Calculated properties

Experiment gives Co (Fm-3m) a bulk modulus of 182 GPa (300 K). MACE-MPA-0 (machine-learned potential) predicts that Co (Fm-3m) has a bulk modulus B_0 of 206 GPa.

When GaN (wurtzite, P63mc) is measured, the bulk modulus is 187 GPa (high-pressure X-ray diffraction). PBE+D3 predicts that zinc-blende GaN (F-43m) has a bulk modulus B_0 of 177 GPa.

Experimentally, NbN (Fm-3m) has a bulk modulus of 292 GPa (single crystal, from measured single-crystal elastic constants). MACE-MPA-0 (machine-learned potential) gives δ-NbN a bulk modulus B_0 of 335 GPa.

MACE-MPA-0 (machine-learned potential) predicts that Li1 O2 Sc1 (R-3m) has a bulk modulus B_0 of 111 GPa.

GGA-PBEsol gives Cs2SnF6 (P-3m1) a bulk modulus B_0 of 27 GPa.

PET-OMat-S (machine-learned potential) predicts that C2 La1 Zn3 (P6/mmm) has a bulk modulus B_0 of 109 GPa.

In the lab, HfN (Fm-3m) shows a bulk modulus of 260 GPa. r²SCAN predicts that δ-HfN has a bulk modulus B_0 of 292 GPa.

LDA gives Pb1 Se1 Te1 Zn1 (R3m) a bulk modulus B_0 of 32 GPa.

GGA-PBE gives Ba1 Hg1 O2 (R-3m) a bulk modulus B_0 of 50 GPa.

GGA-PBEsol predicts that Al1 Ga1 O6 Sc2 (R3) has a bulk modulus B_0 of 205 GPa.

GGA-PBEsol predicts that Cd5HgS3Se3 (P3m1) has a bulk modulus B_0 of 56 GPa.

PET-MAD-S 1.6+D3(BJ) (machine-learned potential) predicts that F6 Mg1 Rb2 Zn1 (P4/mmm) has a bulk modulus B_0 of 80 GPa.

SevenNet-l3i5 (machine-learned potential) predicts that C2 Mo1 Ta1 (Pmm2) has a bulk modulus B_0 of 233 GPa.

MACE-MPA-0+D3(BJ) (machine-learned potential) gives ZnSn5O6 (Cm) a bulk modulus B_0 of 46 GPa.

GGA-PBEsol predicts that Br1 Cl1 Na2 (R-3m) (on the lattice of Ag2ClBr) has a bulk modulus B_0 of 37 GPa.

Stillinger-Weber (force field) predicts that Cd5Hg5S2Se8 (Cm) has a bulk modulus B_0 of 55 GPa.